Simulation summary

Q: What does PBEsol give for AlGa4InAs6 (P3m1, no. 156) (uniaxially strained by -0.5% along [0001]) (remark: doubtful: the gap is so narrow that the bands may be inverted)?
A: The reciprocal of the direction-averaged inverse hole effective mass is 0.087 m0.

Task: estimate the r2SCAN result for SiGe5N8 (Pm, no. 6).
Answer: shortest Si nearest-neighbour distance 1.734 Å and maximum distance from Si to its first-shell neighbors 1.779 Å

Task: estimate the rSCAN result for cubic strontium titanium trioxide (Pm-3m, no. 221) (uniaxially strained by -3% along [111]).
Answer: calculated direct gap E_g,dir 2.340 eV
Measurements on unstrained SrTiO3 (cubic perovskite, Pm-3m) find a smallest direct gap of 3.77 eV (single crystal, 300 K, spectroscopic ellipsometry).

Q: What does PBE give for MgCdSSe (P3m1, no. 156)?
A: The static dielectric constant κ is 8.6.